## CNTiZr [R3m, No. 160], Se at the N position (SeN), 1 out of 7
DFT-r2SCAN results
density of electronic states g(E) within roughly 0.4 eV on either side of the Fermi level: 0.307 states/eV per atom

## As7Ga3In5P [Pmm2, No. 25], Si at the Ga position (SiGa) (next to 3 As and 1 P), 1 out of 6
DFT-r2SCAN results
remark: doubtful
substitution energy: 1.39 eV

## AlB2-type B2Ta, Sb at the Ta position (SbTa), with 12.5% antimony
LAK results
density of electronic states g(E) within roughly 0.4 eV on either side of the Fermi level: 0.326 states/eV per atom

## AuCl2IRb4 [P2/m, No. 10]
N12 results
theoretical largest energy gap near the Fermi level: 3.225 eV
theoretical E_LUMO − E_HOMO: 3.225 eV

## CuZnP2O7 [C2/c]
DFT-HSE06 results
maximum site-projected spin moment: 0.802 μB

## LiNaTe [Pnma, No. 62]
DFT-PBEsol results
a-axis lattice constant: 7.632 Å
unit-cell edge length b: 4.557 Å
c lattice constant: 8.282 Å
experimental value: a = 7.74 Å (Guinier X-ray powder diffraction, on the paper's own axes)

## LaRh3 [C2/m, No. 12], Pt at the Rh position (PtRh) (site 3 of 3), 1 out of 27
PET-MAD-S 1.6 (machine-learned potential) results
substitution energy: -0.83 eV

## MoNb5 [P4/mmm, No. 123]
DFT-PBEsol results
average volume per atom: 17.1 Å3/atom

## Cu11Sb3 [Pm, No. 6], neutral Cu-site vacancy (VCu) (site 4 of 11), Cu-rich case, periodic cell with 28 atoms
DFT-r2SCAN results
ΔEf: 0.29 eV

## AsBi3Te3(010) slab [P21/m, No. 11], thickness t = 10.8 Å
DFT-PBEsol results
γ_surf: 0.41 J m⁻²

## Ca2Cu4Ge3Zn [P-4m2, No. 115], neutral Ge-site vacancy (VGe) (5-fold site), 30-atom cell, μi = μi(pure element)
PET-MAD-S 1.6 (machine-learned potential) results
ΔEf: 1.81 eV

## Hf2ZrCN2 [Immm]
DFT-PBEsol results
enthalpy of formation: -1.64 eV/atom